Calculated properties

inverse spinel Ga2MgO4 [Imma, orthorhombic] was studied in PBEsol, where its mean atomic volume equals 10.2 Å3/atom.
cubic ZnCa3O4 [Pm-3m, cubic] was studied in HSE06@PBE, where its theoretical E_gap equals 2.56 eV.
cubic NiPtSi [F-43m, cubic] was studied in PBEsol, where its mean atomic volume equals 14.3 Å3/atom.
Experimentally, CuBr (F-43m) at ambient pressure has a highest zone-centre phonon of 135 cm⁻¹ (77 K, inelastic neutron scattering). Within PBEsol, CuBr [Pa-3] (at 6 GPa) (remark: without LO-TO splitting) is found to have a maximum zone-center phonon frequency (no LO-TO splitting) of 237 1/cm.
Within PBE+U, Li2GeMn3O8 [Cmc21] is found to have a maximum site-projected spin moment of 3.830 Bohr magnetons.
orthorhombic ZrSi3O8 [Cmmm, orthorhombic] (keeping the GeSi3O8 lattice) was studied in HSEsol, where its theoretical Eg (direct) equals 4.970 eV.
tetragonal spinel NbZnLiO4 [P4322, tetragonal] was studied in PBE, where its E_form equals -2.22 eV atom⁻¹.
trigonal ordered In0.5Ga0.5N [P3m1, trigonal] was studied in LDA, where its frequency of the lowest Γ-point optical mode (negative values denote imaginary frequencies) equals 102.6 1/cm.
In experiments on ZrO2 (monoclinic, P21/c), the smallest direct gap is 5.3 eV (electron energy loss spectroscopy). Within r2SCAN, anatase-type ZrO2 is found to have a theoretical Eg (direct) of 4.738 eV.
Within PET-OMat-S (machine-learned potential), orthorhombic Ga2AlP3 [Imm2, orthorhombic] (at 8 gigapascals) is found to have a B0 of 110 GPa.
Within revTPSS, AlTa3C2 MAX phase is found to have a theoretical E_gap of 0.00 eV.
Within LDA, NiMn [P4/mmm] (remark: doubtful: it includes the strain energy of another functional's geometry) is found to have an E_form of -0.02 eV atom⁻¹.
Within PET-MAD-S 1.6+D3(BJ) (machine-learned potential), CdZnF4 [Cmmm] (at 3 GPa) is found to have a mean atomic volume of 12.9 Å3/atom.
trigonal Hf2Si4C3Ge3 [P3m1, trigonal] was studied in PBEsol, where its E_form equals 0.08 eV atom⁻¹.
Within HSE06, TiSiO4 [Cmmm] is found to have a theoretical E_gap of 2.60 eV.
Within CHGNet 0.3.0 (machine-learned potential), rhombohedral Ca2PI [R-3m, rhombohedral] (uniaxial [11-20] strain of +2.4%) is found to have an E(ε) − E(0) of 1.815 meV atom⁻¹ and an axial stress under uniaxial loading (tensile positive) of 0.842 GPa.